Simulation summary

Br2 Cl1 Li1 Na2 [P3m1]; PET-MAD-S 1.6 (machine-learned potential); single-crystal elastic constant C44: 16.43 GPa; Poisson's ratio (Hill): 0.291; polycrystalline P-wave velocity: 3.744 km s⁻¹; polycrystalline shear wave velocity: 2.033 km s⁻¹; Debye temperature derived from elastic moduli: 237.7 K
B1 Si2 Ta1 [P3m1]; PBEsol; single-crystal elastic constant C44: 67.21 GPa; Poisson's ratio (Hill): 0.318; polycrystalline P-wave velocity: 5.906 km s⁻¹; polycrystalline shear wave velocity: 3.051 km s⁻¹; Debye temperature derived from elastic moduli: 425.2 K
Ba1 Hf1 O6 Ti2 [P4/mmm]; PET-OMat-S (machine-learned potential); single-crystal elastic constant C44: 3.44 GPa; Poisson's ratio (Hill): 0.420; polycrystalline P-wave velocity: 5.426 km s⁻¹; polycrystalline shear wave velocity: 2.011 km s⁻¹; Debye temperature derived from elastic moduli: 295.3 K
As2 In5 N1 P2 [R3m]; MACE-MPA-0 (machine-learned potential); single-crystal elastic constant C44: 20.61 GPa; Poisson's ratio (Hill): 0.337; Vickers hardness (empirical model): 3.639 GPa; polycrystalline P-wave velocity: 4.331 km s⁻¹; polycrystalline shear wave velocity: 2.148 km s⁻¹; Debye temperature derived from elastic moduli: 244.1 K
Hg4 S1 Se1 Te2 [P3m1]; Stillinger-Weber (force field); single-crystal elastic constant C44: 15.24 GPa; Poisson's ratio (Hill): 0.350; polycrystalline P-wave velocity: 2.946 km s⁻¹; polycrystalline shear wave velocity: 1.416 km s⁻¹; Debye temperature derived from elastic moduli: 152.6 K
Ag4 Ni3 [I4/mmm]; MACE-MPA-0 (machine-learned potential); single-crystal elastic constant C44: 57.40 GPa; Poisson's ratio (Hill): 0.334; polycrystalline P-wave velocity: 4.106 km s⁻¹; polycrystalline shear wave velocity: 2.049 km s⁻¹; Debye temperature derived from elastic moduli: 277.6 K
fcc cobalt; PBEsol; single-crystal elastic constant C44: 167.1 GPa; maximum site-projected spin moment: 1.669 μB; polycrystalline shear wave velocity: 3.542 km s⁻¹; Debye temperature derived from elastic moduli: 537.4 K; vs measured: C44 92 GPa (298 K), Debye temperature 410 K (cubic); Co (P63/mmc): transverse speed of sound 3000 m/s, or 3 km/s; Co (cubic close-packed (fcc), nanocrystalline, Fm-3m): ordered moment 1.8 μB (film, 21.6 nm, for Co, 300 K, SQUID magnetometry)
Ga1 H6 Li1 Pd1 [P-31c]; PET-MAD-S 1.6 (machine-learned potential); single-crystal elastic constant C44: 38.88 GPa; Poisson's ratio (Hill): 0.286; polycrystalline P-wave velocity: 4.882 km s⁻¹; polycrystalline shear wave velocity: 2.674 km s⁻¹; Debye temperature derived from elastic moduli: 432.7 K
LiPd [Pm-3m], on the lattice of MgPd; PBE; single-crystal elastic constant C44: 25.89 GPa; Poisson's ratio (Hill): 0.276
Co1 Mn1 Te2 [P-3m1]; PET-OMat-S (machine-learned potential); single-crystal elastic constant C44: 35.42 GPa; Poisson's ratio (Hill): 0.258; polycrystalline P-wave velocity: 3.429 km s⁻¹; polycrystalline shear wave velocity: 1.960 km s⁻¹; Debye temperature derived from elastic moduli: 239.0 K
boron phosphide [P63/mmc]; r2SCAN+rVV10; single-crystal elastic constant C44: 7.65 GPa; Poisson's ratio (Hill): 0.219; vs measured: BP (F-43m): Poisson's ratio 0.19
chalcopyrite zinc tin arsenide; PBEsol; single-crystal elastic constant C44: 42.16 GPa; Poisson's ratio (Hill): 0.277; polycrystalline P-wave velocity: 4.331 km s⁻¹; polycrystalline shear wave velocity: 2.405 km s⁻¹; Debye temperature derived from elastic moduli: 272.5 K; vs measured: transverse speed of sound 2.49 km/s, Debye temperature 266.4 K (calorimetric, extrapolated to 0 K, heat capacity)
ordered Sc0.8Al0.2N [I4/mmm]; PBE; single-crystal elastic constant C44: 172.0 GPa; Poisson's ratio (Hill): 0.192; polycrystalline P-wave velocity: 9.882 km s⁻¹; polycrystalline shear wave velocity: 6.101 km s⁻¹; Debye temperature derived from elastic moduli: 901.4 K
Al2 Ga1 In1 O6 [R3]; MACE-MPA-0 (machine-learned potential); single-crystal elastic constant C44: 89.41 GPa; Poisson's ratio (Hill): 0.281; polycrystalline P-wave velocity: 7.617 km s⁻¹; polycrystalline shear wave velocity: 4.203 km s⁻¹; Debye temperature derived from elastic moduli: 647.8 K
Cu3 In1 [Pm-3m], on the lattice of Cu3Ge; PBEsol; single-crystal elastic constant C44: 106.7 GPa; Poisson's ratio (Hill): 0.372; polycrystalline P-wave velocity: 5.411 km s⁻¹; polycrystalline shear wave velocity: 2.439 km s⁻¹; Debye temperature derived from elastic moduli: 354.1 K
delta-hafnium nitride; PBE; single-crystal elastic constant C44: 116.9 GPa; Poisson's ratio (Hill): 0.258; polycrystalline P-wave velocity: 5.951 km s⁻¹; polycrystalline shear wave velocity: 3.397 km s⁻¹; Debye temperature derived from elastic moduli: 494.1 K; vs measured: C44 150 GPa (rock salt), Poisson's ratio 0.25 (cubic), Debye temperature 421 K (B1, calorimetric, computed per mole of metal atoms only, low-temperature specific heat)